DFT results

According to WC, Ga5Ni2Pt2Ru in P4mm, tetragonal has a density of electronic states g(E) within roughly 0.2 eV on either side of the Fermi level of 0.421 states/eV per atom.
According to LDA, La2P in I4/mmm, tetragonal (-1.5% (001) biaxial strain) has a density of electronic states g(E) within roughly 0.2 eV on either side of the Fermi level of 1.149 states/eV per atom, an elastic strain energy of 5.152 meV atom⁻¹ and a half-trace of the in-plane stress tensor (compression negative) of -2.199 GPa.
At the LDA level, Fe3Ge in Pm-3m shows a density of electronic states g(E) within roughly 0.2 eV on either side of the Fermi level of 1.162 states/eV per atom, a mean magnitude of the group velocity on the Fermi surface of 1.869 10⁵ m/s, a spin polarisation in the vicinity of the Fermi level of -42.30 %, a maximum local spin moment of 1.853 Bohr magnetons, a magnetocrystalline anisotropy energy (positive for an easy axis) of 0.000 meV atom⁻¹ and a magnetocrystalline anisotropy energy density (positive for an easy axis) of 0.000 MJ/m³. Measurements on Fe3Ge (Pm-3m) find an ordered moment of 2.2 μB (for Fe, magnetization and Mossbauer spectroscopy).
At the r²SCAN level, NiCo3Ru3 in I4mm, tetragonal (-3% (001) biaxial strain) shows a density of electronic states g(E) within roughly 0.2 eV on either side of the Fermi level of 1.016 states/eV per atom, a spin polarisation in the vicinity of the Fermi level of -12.45 % and a maximum local spin moment of 2.033 Bohr magnetons.
At the r2SCAN+rVV10 level, TiMoReSe6 in Cm shows a density of electronic states g(E) within roughly 0.2 eV on either side of the Fermi level of 0.225 states/eV per atom.
According to LDA, Al5Cu3NiCo in Cm, monoclinic has a density of electronic states g(E) within roughly 0.2 eV on either side of the Fermi level of 0.355 states/eV per atom.
At the r²SCAN level, CuAuSn in I4/mmm (+1% biaxial strain in the (001) plane) shows a density of electronic states g(E) within roughly 0.2 eV on either side of the Fermi level of 0.287 states/eV per atom, an elastic strain energy of 0.940 meV atom⁻¹ and a half-trace of the in-plane stress tensor (compression negative) of 0.864 GPa.
At the LDA level, PdCd2Ba in Cmcm, orthorhombic (with the lattice vectors of BaMg2Pd) (remark: doubtful: the k-mesh, or the interpolation on it, may be too coarse) shows a density of electronic states g(E) within roughly 0.2 eV on either side of the Fermi level of 0.489 states/eV per atom.
At the rev-vdW-DF2 level, 3R-TaS2 ((0001) in-plane biaxial strain of +1%, no out-of-plane cell relaxation) shows a density of electronic states g(E) within roughly 0.2 eV on either side of the Fermi level of 0.806 states/eV per atom, a mean magnitude of the group velocity on the Fermi surface of 2.523 10⁵ m/s, an elastic strain energy of 2.983 meV atom⁻¹ and a half-trace of the in-plane stress tensor (compression negative) of 2.539 GPa.
According to AM05, ScH3 in R-3c, rhombohedral (at 10 GPa) has a density of electronic states g(E) within roughly 0.2 eV on either side of the Fermi level of 0.089 states/eV per atom.
At the rMS-RPBEl level, AlCo4U in F-43m, cubic shows a density of electronic states g(E) within roughly 0.2 eV on either side of the Fermi level of 1.186 states/eV per atom.
According to HSE06, Ir2CrGe in Fm-3m, cubic has a density of electronic states g(E) within roughly 0.2 eV on either side of the Fermi level of 0.293 states/eV per atom, a spin polarisation in the vicinity of the Fermi level of 92.05 % and a maximum local spin moment of 3.236 Bohr magnetons.
According to HSEsol+SOC, Hf2Mn in I4/mmm (on the lattice of Ta2Mn) has a density of electronic states g(E) within roughly 0.2 eV on either side of the Fermi level of 0.669 states/eV per atom and a mean magnitude of the group velocity on the Fermi surface of 4.530 10⁵ m/s.
According to r²SCAN, AlW3Nb3Ti in R3, rhombohedral has a density of electronic states g(E) within roughly 0.2 eV on either side of the Fermi level of 0.553 states/eV per atom.
According to r2SCAN+D3(BJ), NbSeS in R-3m, rhombohedral has a density of electronic states g(E) within roughly 0.2 eV on either side of the Fermi level of 0.620 states/eV per atom.
At the GGA-PBEsol level, GaIrTcTa in P42/mmc, tetragonal (with the lattice vectors of TaTcIrAl) shows a density of electronic states g(E) within roughly 0.2 eV on either side of the Fermi level of 0.146 states/eV per atom.
According to HSEsol, AuPdV2 in P4/mmm, tetragonal (with the lattice vectors of V2PdCu) has a density of electronic states g(E) within roughly 0.2 eV on either side of the Fermi level of 0.634 states/eV per atom, a mean magnitude of the group velocity on the Fermi surface of 4.039 10⁵ m/s, a polycrystalline shear modulus in the Voigt-Reuss-Hill approximation of 142.7 GPa, a VRH Young's modulus of 377.6 GPa, a C11 of 462.3 GPa and a C12 of 377.7 GPa.
At the HSE06 level, OsCr2 in Fd-3m, cubic shows a density of electronic states g(E) within roughly 0.2 eV on either side of the Fermi level of 0.588 states/eV per atom.
At the PBEsol+SOC level, Ru2PtAl3 in P4/mmm shows a density of electronic states g(E) within roughly 0.2 eV on either side of the Fermi level of 0.496 states/eV per atom.
At the N12 level, TiNiGe in P-62m shows a density of electronic states g(E) within roughly 0.2 eV on either side of the Fermi level of 0.655 states/eV per atom.
At the GGA-PBEsol level, IrRuHf2 in Fm-3m, cubic shows a density of electronic states g(E) within roughly 0.2 eV on either side of the Fermi level of 0.852 states/eV per atom, a mean magnitude of the group velocity on the Fermi surface of 4.086 10⁵ m/s, a C11 of 200.1 GPa, a C12 of 230.6 GPa and a C44 of 81.96 GPa.
According to MS1, Nb3Si2 in P4/mbm, tetragonal (+1.6% (100) biaxial strain) has a density of electronic states g(E) within roughly 0.2 eV on either side of the Fermi level of 0.627 states/eV per atom.
At the r²SCAN level, Mo3Ru in P21/m, monoclinic shows a density of electronic states g(E) within roughly 0.2 eV on either side of the Fermi level of 0.839 states/eV per atom.
At the mBEEF level, ordered WSe0.5Te1.5 in Pm, monoclinic (+0.75% (001) biaxial strain) shows a density of electronic states g(E) within roughly 0.2 eV on either side of the Fermi level of 0.175 states/eV per atom.